Q: What does r2SCAN meta-GGA give for the thorium manganese cobalt silicide Th$_3$Mn$_2$Co$_2$Si$_4$ (Immm, orthorhombic)?
A: The max. atomic moment is 3.45 μB, the μ$_{0M}$ is 0.00 T, the magnitude of the spin polarization at the Fermi level is 0.0 % and the FM stabilisation energy against the most favourable competing order is -9 meV per magnetic atom.

Task: estimate the r2SCAN meta-GGA result for intermetallic UPt (Cmcm, orthorhombic).
Answer: max. atomic moment 2.29 μB, μ$_{0M}$ 0.00 T, magnitude of the spin polarization at the Fermi level 0.0 % and FM stabilisation energy against the most favourable competing order -13.4 meV per magnetic atom
Experiment gives it a saturation moment per atom of 0.113 μB (CrB type).

Q: What does r2SCAN+U give for La2FeCrO6 (P21/c)?
A: The max. atomic moment is 3.93 μB, the μ$_{0M}$ is 0.00 T and the FM stabilisation energy against the most favourable competing order is -110 meV per magnetic atom.

Task: estimate the GGA-PBE result for As$_2$NaSr$_4$Te (I4/mcm, tetragonal).
Answer: max. atomic moment 0.03 μB, μ$_{0M}$ 0.04 T, magnitude of the spin polarization at the Fermi level 61 % and FM stabilisation energy against the most favourable competing order 10.7 meV per magnetic atom

Q: What does r2SCAN meta-GGA give for the cobalt manganese selenide Co$_2$MnSe$_4$ (Fd$\bar{3}$m, cubic)?
A: The max. atomic moment is 4.03 μB, the μ$_{0M}$ is 0.00 T and the FM stabilisation energy against the most favourable competing order is -54.9 meV per magnetic atom.

Task: estimate the r2SCAN meta-GGA result for pyrochlore O$_3$PbRe.
Answer: max. atomic moment 1.03 μB, μ$_{0M}$ 0.00 T, magnitude of the spin polarization at the Fermi level 0.0 % and FM stabilisation energy against the most favourable competing order -19 meV per magnetic atom

Task: estimate the r2SCAN+rVV10 result for Mn$_2$SSe (Cmc2$_1$, orthorhombic).
Answer: max. atomic moment 4.11 μB, μ$_{0M}$ 0.00 T and FM stabilisation energy against the most favourable competing order -235 meV per magnetic atom

Q: What does GGA-PBE give for the iridium manganese silicide Ir$_2$MnSi (Fm$\bar{3}$m, cubic)?
A: The max. atomic moment is 3.59 μB, the μ$_{0M}$ is 1.06 T, the magnitude of the spin polarization at the Fermi level is 84 % and the FM stabilisation energy against the most favourable competing order is 18 meV per magnetic atom.

Q: What does r2SCAN+U give for the barium strontium cobalt oxide BaSr$_3$Co$_4$O$_{12}$ (P$\bar{1}$, triclinic)?
A: The max. atomic moment is 2.53 μB, the μ$_{0M}$ is 0.63 T, the magnitude of the spin polarization at the Fermi level is 25 % and the FM stabilisation energy against the most favourable competing order is 62 meV per magnetic atom.

Task: estimate the HSE06 hybrid DFT result for FeLaO$_6$Te (P$\bar{3}$1c, trigonal).
Answer: max. atomic moment 4.06 μB, μ$_{0M}$ 0.00 T and FM stabilisation energy against the most favourable competing order -2 meV per magnetic atom

Q: What does r2SCAN meta-GGA give for ITeZr (P$\bar{1}$, triclinic)?
A: The max. atomic moment is 0.59 μB, the μ$_{0M}$ is 0.00 T, the magnitude of the spin polarization at the Fermi level is 0.0 % and the FM stabilisation energy against the most favourable competing order is -4 meV per magnetic atom.

Task: estimate the r2SCAN+U result for rutile-type F$_2$V.
Answer: max. atomic moment 2.28 μB, μ$_{0M}$ 0.00 T and FM stabilisation energy against the most favourable competing order -4 meV per magnetic atom

Task: estimate the r2SCAN+U+rVV10 result for the sodium manganese oxide Na$_2$MnO$_4$ (Cmcm, orthorhombic) (remark: the magnetic order is undecided).
Answer: max. atomic moment 0.84 μB, μ$_{0M}$ 0.13 T and FM stabilisation energy against the most favourable competing order 0.0 meV per magnetic atom

Task: estimate the r2SCAN+U result for the lead iron tantalum oxide Pb$_2$FeTaO$_6$ (C2/m, monoclinic).
Answer: max. atomic moment 3.76 μB, μ$_{0M}$ 0.00 T and FM stabilisation energy against the most favourable competing order -73 meV per magnetic atom
When Pb2FeTaO6 (alloy, R3m) is measured, the ordered moment is 3.08 μB (for Fe, 10 K, neutron powder diffraction).

Task: estimate the r2SCAN meta-GGA result for the cobalt boride CoB (I4$_1$/amd, tetragonal).
Answer: max. atomic moment 0.34 μB and magnitude of the spin polarization at the Fermi level 26 %

Q: What does r2SCAN meta-GGA give for intermetallic CaCo$_2$Ga$_3$ (Cmcm, orthorhombic)?
A: The max. atomic moment is 1.47 μB, the μ$_{0M}$ is 0.00 T, the magnitude of the spin polarization at the Fermi level is 0.0 % and the FM stabilisation energy against the most favourable competing order is -18 meV per magnetic atom.

Task: estimate the r2SCAN meta-GGA result for the lithium palladium fluoride Li$_2$PdF$_4$ (P2$_1$/c, monoclinic).
Answer: max. atomic moment 1.37 μB, μ$_{0M}$ 0.00 T and FM stabilisation energy against the most favourable competing order -60.6 meV per magnetic atom

Task: estimate the r2SCAN+U result for the rubidium chromium fluoride RbCrF$_6$ (R$\bar{3}$, rhombohedral) (remark: the magnetic order is undecided).
Answer: max. atomic moment 0.87 μB, μ$_{0M}$ 0.10 T and FM stabilisation energy against the most favourable competing order 0.0 meV per magnetic atom

Q: What does r2SCAN+rVV10 give for the vanadium chloride VCl$_2$ (Pmmn, orthorhombic)?
A: The max. atomic moment is 2.33 μB, the μ$_{0M}$ is 0.00 T and the FM stabilisation energy against the most favourable competing order is -124 meV per magnetic atom.

Q: What does r2SCAN meta-GGA give for the lithium tungsten chloride LiWCl$_6$ (R3, rhombohedral) (remark: the magnetic order is undecided)?
A: The max. atomic moment is 0.59 μB, the μ$_{0M}$ is 0.06 T and the FM stabilisation energy against the most favourable competing order is 1 meV per magnetic atom.

Q: What does r2SCAN+rVV10 give for the nickel manganese selenide NiMnSe$_3$ (P2$_1$/c, monoclinic)?
A: The max. atomic moment is 4.35 μB, the μ$_{0M}$ is 0.00 T and the FM stabilisation energy against the most favourable competing order is -24.8 meV per magnetic atom.

Q: What does GGA-PBE give for the lithium gadolinium iron oxide LiGd$_2$FeO$_6$ (P2$_1$/c, monoclinic)?
A: The max. atomic moment is 6.79 μB, the μ$_{0M}$ is 0.00 T and the FM stabilisation energy against the most favourable competing order is -11 meV per magnetic atom.

Task: estimate the r2SCAN meta-GGA result for U3Si2 (P4/mbm).
Answer: max. atomic moment 2.13 μB, μ$_{0M}$ 0.00 T, magnitude of the spin polarization at the Fermi level 0.0 % and FM stabilisation energy against the most favourable competing order -21 meV per magnetic atom

Q: What does GGA-PBEsol give for intermetallic MgCo$_4$Sn (F$\bar{4}$3m, cubic)?
A: The max. atomic moment is 1.36 μB, the μ$_{0M}$ is 0.78 T, the magnitude of the spin polarization at the Fermi level is 74 % and the FM stabilisation energy against the most favourable competing order is 30 meV per magnetic atom.

Task: estimate the r2SCAN meta-GGA result for MoRhGeAs (Pmn21).
Answer: max. atomic moment 0.99 μB, μ$_{0M}$ 0.29 T, magnitude of the spin polarization at the Fermi level 14 % and FM stabilisation energy against the most favourable competing order 26 meV per magnetic atom

Task: estimate the r2SCAN meta-GGA result for the cerium platinum antimonide CePtSb (P6$_3$mc, hexagonal).
Answer: max. atomic moment 1.01 μB, μ$_{0M}$ 0.16 T, magnitude of the spin polarization at the Fermi level 52 % and FM stabilisation energy against the most favourable competing order 2 meV per magnetic atom

Q: What does r2SCAN meta-GGA give for the lithium manganese telluride LiMnTe$_2$ (I$\bar{4}$2d, tetragonal)?
A: The max. atomic moment is 4.08 μB, the μ$_{0M}$ is 0.38 T, the magnitude of the spin polarization at the Fermi level is 100 % and the FM stabilisation energy against the most favourable competing order is 89 meV per magnetic atom.

Task: estimate the r2SCAN meta-GGA result for the barium manganese arsenide Ba$_2$Mn$_3$As$_4$ (Imm2, orthorhombic).
Answer: max. atomic moment 3.95 μB, μ$_{0M}$ 0.00 T, magnitude of the spin polarization at the Fermi level 0.0 % and FM stabilisation energy against the most favourable competing order -446 meV per magnetic atom

Q: What does r2SCAN meta-GGA give for the potassium lithium osmium oxide K$_2$LiOsO$_6$ (Imm2, orthorhombic)?
A: The max. atomic moment is 0.50 μB, the μ$_{0M}$ is 0.00 T and the FM stabilisation energy against the most favourable competing order is -5 meV per magnetic atom.

Task: estimate the r2SCAN meta-GGA result for the manganese chromium oxide MnCrO$_3$ (P$\bar{1}$, triclinic).
Answer: max. atomic moment 3.20 μB, μ$_{0M}$ 0.00 T and FM stabilisation energy against the most favourable competing order -65 meV per magnetic atom

Task: estimate the r2SCAN+U result for the cesium mercury cobalt fluoride CsHgCoF$_6$ (I$\bar{4}$m2, tetragonal).
Answer: max. atomic moment 3.09 μB, μ$_{0M}$ 0.00 T and FM stabilisation energy against the most favourable competing order -23 meV per magnetic atom

Q: What does r2SCAN+rVV10 give for the potassium osmium oxide KOsO$_3$ (Fd$\bar{3}$m, cubic)?
A: The max. atomic moment is 1.08 μB, the μ$_{0M}$ is 0.00 T and the FM stabilisation energy against the most favourable competing order is -201.6 meV per magnetic atom.